GFN1-xTB (tight binding) run on rhombohedral Al2Ga2NP3 [No. 160], pressure: 3 GPa finished: atomic volume = 19.1 Å³ per atom
PET-OMAD-S+D3(BJ) (machine-learned potential) run on rhombohedral ordered ZnS0.8Te0.2 [No. 160] finished: formation enthalpy = -0.72 eV per atom
LDA run on GaKSSe, two-dimensional structure (remark: doubtful) finished: work function = 6.05 eV
PBE run on monoclinic NbO5Ta [No. 6], under uniaxial strain of -1.5% in the [001] direction finished: strain-induced change in total energy = 1.367 meV per atom, uniaxial stress σ (positive in tension) = -1.895 GPa
MACE-MPA-0 (machine-learned potential) run on rhombohedral HgSTeZn [No. 160], fixed CdHgSTe cell (remark: without LO-TO splitting) finished: highest Γ-point phonon frequency = 206 cm⁻¹
LDA run on hexagonal CoPt [No. 194] finished: magnetic moment = 1.07 μB/atom [experiment: CoPt (tetragonal, P4/mmm): saturation moment per atom = 1.18 μB]
r2SCAN run on ZrS2 (zirconium disulfide), two-dimensional structure finished: electron affinity (EA) = 5.23 eV
PBEsol run on orthorhombic Mn3O4 (manganese(II,III) oxide) [No. 43], under uniaxial strain of -0.8% in the [001] direction finished: strain-induced change in total energy = 0.194 meV per atom, uniaxial stress σ (positive in tension) = -0.601 GPa
AM05 run on n = 2 Ruddlesden–Popper O7Sr3Ti2, +2% biaxial (001) strain at constant perpendicular cell length finished: CBM effective mass = 0.62 m_e
HSE06@PBE run on orthorhombic Cd2O8SSe [No. 38], under biaxial strain of +0.8% in the (001) plane finished: computed energy band gap = 3.86 eV
GFN1-xTB (tight binding) run on NaCl-type gallium nitride finished: atomic volume = 11.0 Å³ per atom [experiment: GaN (P63mc): volume = 11.52 Å³/atom (diffraction)]
HSE06@PBE run on orthorhombic Cd2O4SnZn [No. 25], under uniaxial strain of -1% in the [001] direction finished: computed energy band gap = 1.40 eV
MACE-MPA-0+D3(BJ) (machine-learned potential) run on Ga2Al2GeO8 [C2/m], -1.2% uniaxial strain along [001] finished: strain-induced change in total energy = 1.080 meV per atom, uniaxial stress σ (positive in tension) = -2.691 GPa
r2SCAN+rVV10 run on hexagonal ordered W0.5Mo0.5Te2 [No. 187] finished: CBM effective mass = 0.48 m_e
PBE run on cubic FePbRu2 [No. 225] finished: formation enthalpy = 0.38 eV per atom
MACE-MPA-0 (machine-learned potential) run on rhombohedral HfO6PbSrZr [No. 160] finished: formation enthalpy = -3.05 eV per atom
PBEsol run on trigonal As2Mn2Sr [No. 164], ferromagnetic (11-20) planes stacked antiferromagnetically finished: maximum local spin moment = 3.580 μB, energy relative to the FM-initialized state = -149.0 meV per Mn atom [experiment: As2Mn2Sr (trigonal CaAl2Si2-type, P-3m1): ordered moment = 3.6 μB (for Mn, neutron diffraction)]
PBEsol run on trigonal Al2Ge2La [No. 164] finished: formation enthalpy = -0.49 eV per atom
PET-OMat-S (machine-learned potential) run on trigonal lithium niobate finished: atomic volume = 11.1 Å³ per atom [experiment: volume = 10.62 Å³/atom (300 K, diffraction)]
r2SCAN run on monoclinic ordered Ga0.5Al0.5Sb [No. 8], [100]–[010] shear strain: +2.25% finished: mean nearest-neighbour distance = 2.801 Å, shortest Sb–neighbor distance in the first coordination shell = 2.785 Å, longest Sb–neighbour distance in the first coordination sphere = 3.489 Å
LDA run on trigonal GeO4Zn3 [No. 156] finished: hole eff. mass (directional harmonic avg.) = 2.176 m_e
GLLB-SC run on orthorhombic BaIPPb [No. 25] finished: CBM effective mass = 0.68 m_e
LDA run on cubic In3Lu [No. 221] finished: atomic volume = 22.1 Å³ per atom [experiment: volume = 23.59 Å³/atom (diffraction)]
PBEsol run on NaCl-type cerium monoxide finished: length of lattice vector a = 4.914 Å, ρ = 8.740 g/cm3, mean nearest-neighbour distance = 2.457 Å [experiment: a = 5.089 Å (rock salt, phase prepared at high pressure), density = 7.9 g/cm³]
PBEsol run on orthorhombic Hf2O8TiZr [No. 65], under biaxial strain of +1.2% in the (010) plane finished: atomic volume = 12.1 Å³ per atom
PBE run on orthorhombic As2GeS4 [No. 62] finished: ρ = 3.601 g/cm3, mean nearest-neighbour distance = 2.364 Å, length of lattice vector a = 9.819 Å, unit-cell edge length b = 3.659 Å, lattice parameter c = 18.01 Å, mean distance d_avg of the 6 nearest atoms from the Ge site = 2.819 Å
LDA run on tetragonal BiNbO6Pb2 [No. 123] finished: density of states N(E) averaged over approximately EF ± 0.2 eV = 0.197 states/eV per atom
WC run on trigonal CO4Sn [No. 150] finished: computed energy band gap = 1.07 eV
PBE run on trigonal CdSSeZn [No. 156] finished: CBM effective mass = 0.10 m_e
PBEsol run on Li3Fe3PdO8 [R-3m] (remark: doubtful: two programs disagree under PBEsol) finished: density of states N(E) averaged over approximately EF ± 0.4 eV = 0.405 states/eV per atom
PET-OMat-S (machine-learned potential) run on orthorhombic GeNbSiTi [No. 47] finished: formation enthalpy = -0.36 eV per atom
PBEsol run on trigonal C2Si [No. 156] finished: atomic volume = 8.9 Å³ per atom